Computed values

Compound; Space group; Method; Result; expt.
KZnAs; P-6m2, no. 187; r²SCAN+rVV10; cell volume per atom 26 A^3/atom; KZnAs (P63/mmc): volume 26.43 Å³/atom (diffraction)
Pb2BiO2(AsO4); Cmc2_1, no. 36; r2SCAN; magnetic moment 0.0 Bohr magnetons per atom; -
LiSnS2; Fd-3m, no. 227; PBEsol; magnetic moment 0.0 Bohr magnetons per atom; -
Mn10Fe10B19; P1, no. 1; r2SCAN; magnetic moment 1.0 Bohr magnetons per atom; -
RbCo2F7; P4/mbm, no. 127; r2SCAN; formation energy -2.4 eV atom⁻¹; -
Zr5MnSb3; P-62m; r2SCAN; formation energy -0.7 eV atom⁻¹; -
LiSr2Mg2N3; P6_3/mmc, no. 194; r²SCAN+rVV10; formation energy -0.8 eV atom⁻¹; -
CaGa2; Imma, no. 74; r2SCAN; "density ρ 4.74 g/cm3; decomposition energy (negative if stable) 22 meV atom⁻¹; cohesive energy 3.17 eV atom⁻¹; N(E_F) 0.26 per eV per atom"; -